Calculated properties

MgZnTe2 (Pmn21, no. 31) by DFT (LDA) (remark: doubtful: it includes the strain energy of another functional's geometry) => formation energy per atom -0.57 eV/atom
AlB3N4 (R3m, no. 160), pressure: 1.5 GPa by rVV10 => unit cell dimension a 2.650 Å, lattice parameter c 37.42 Å, mass density 2.528 g/cm³, average distance from each atom to its closest neighbor 1.563 Å, shortest B–neighbor distance in the first coordination shell 1.530 Å, maximum first-shell B–neighbour separation r_max 1.531 Å
CoPdGeSi (Pmn21, no. 31) by MACE-MPA-0 (machine-learned potential) => minimum optical phonon frequency ω_min at the Γ point (imaginary modes negative) 89.72 cm-1
GaAl2SbAs2 (P3m1, no. 156) by DFT-PBE => mass density 4.242 g/cm³, average distance from each atom to its closest neighbor 2.518 Å, unit cell dimension a 4.175 Å, lattice parameter c 10.25 Å, ⟨d_NN⟩ (Sb site, 4-fold coordination) 2.635 Å
CsKBr2 (P-3m1), +0.75% biaxial strain in the (0001) plane by DFT-PBEsol => strain energy 0.255 meV per atom, average in-plane stress (σ_xx + σ_yy)/2 (tensile > 0) 0.162 GPa
Nb2CrB2 (P4/mbm, no. 127) by PET-OMat-S (machine-learned potential) => formation energy per atom -0.62 eV/atom
tetragonal PbTiO3 by DFT-PBEsol => static dielectric constant ε_0 77.6; vs experimental value: static permittivity = 200 (tetragonal perovskite, 298 K)
ThO2 (Fm-3m, no. 225), +1% biaxial strain parallel to (001) by DFT-PBEsol => cell volume per atom 14.5 Å³ per atom; vs experimental value: unstrained ThO2 (Fm-3m): volume = 14.63 Å³/atom (diffraction)
Pd8In3Bi (P-6m2, no. 187) by LAK => cell volume per atom 18.6 Å³ per atom
cotunnite-type SrH2 (Pnma, no. 62) by DFT (LDA) => calculated band-gap energy 2.76 eV
Y4Fe2CoIn16 (P4/mmm) by DFT-PBE => cell volume per atom 23.2 Å³ per atom
ScY2AlO6 (R3, no. 146) by DFT (r2SCAN) (remark: doubtful) => average electron effective mass 1.75 m_e
HfZrTi2S8 (P3m1, no. 156) by HSEsol (remark: doubtful: the step to a band edge, which was taken from another method's bands, may not hold here) => calculated band-gap energy 0.72 eV
SrPbTi2O6 (Pmm2), at 12 GPa by DFT-PBE => unit cell dimension a 3.871 Å, cell parameter along the b axis 7.749 Å, lattice parameter c 3.894 Å, mass density 6.918 g/cm³, average distance from each atom to its closest neighbor 2.049 Å, shortest Ti–neighbor distance in the first coordination shell 1.865 Å
Ni, FM ordering by DFT-PBE => magnetization M 0.63 μB per atom; vs experimental value: Ni (fcc, Fm-3m): saturation moment per atom = 0.61 μB (298 K)
Li4Ag2ZnGe (R3m, no. 160), uniaxial strain ε = +1.5% along [0001] by DFT-PBEsol => unit cell dimension a 4.361 Å, lattice parameter c 21.73 Å, mass density 5.309 g/cm³, average distance from each atom to its closest neighbor 2.664 Å, shortest Ge–neighbor distance in the first coordination shell 2.666 Å, maximum first-shell Ge–neighbour separation r_max 2.715 Å
Mn2Co5Pt (P4/mmm, no. 123) by PET-OMat-S (machine-learned potential) (remark: without LO-TO splitting) => ω_max(Γ) 260 cm-1
C11b Cr2Al (I4/mmm, no. 139), uniaxial strain ε = -1% along [110] by CHGNet 0.3.0 (machine-learned potential) (remark: without LO-TO splitting) => ω_max(Γ) 323 cm-1
TaNbN (P4/nmm) by PET-MAD-S 1.6 (machine-learned potential) => minimum optical phonon frequency ω_min at the Γ point (imaginary modes negative) 106.1 cm-1
ScBi2FeO6 (R3, no. 146) by DFT-PBEsol (remark: not the ground state) => elastic stiffness constant C33 136.3 GPa, elastic stiffness constant C44 39.89 GPa, largest on-site spin moment 3.682 Bohr magnetons, Poisson's ratio (Hill) 0.327, longitudinal acoustic velocity (polycrystalline average) 4.608 km s⁻¹, aggregate shear-wave velocity V_S 2.335 km s⁻¹
SnSiGe2 (P-4m2), +1.5% biaxial strain in the (100) plane by DFT-PBE => lattice parameter c 6.022 Å, mass density 4.623 g/cm³, average distance from each atom to its closest neighbor 2.529 Å, shortest Ge–neighbor distance in the first coordination shell 2.480 Å, maximum first-shell Ge–neighbour separation r_max 2.667 Å, (100) out-of-plane strain -0.729 %
Sr3Zr2SnO9 (P4/mmm, no. 123), using the Sr3Ti2SnO9 cell parameters by DFT (r2SCAN) => average distance from each atom to its closest neighbor 2.139 Å, ⟨d_NN⟩ (Zr site, 6-fold coordination) 1.990 Å
Sc3GaO6 (R3, no. 146), +3% biaxial strain parallel to (11-20) by revTPSS => m_h* (harmonic average over directions) 1.234 m_e
Zr10AlPb6Sn (P-31m, no. 162) by vdW-DF-cx => D(E) averaged from about 0.4 eV below to about 0.4 eV above E_F 0.616 states/eV per atom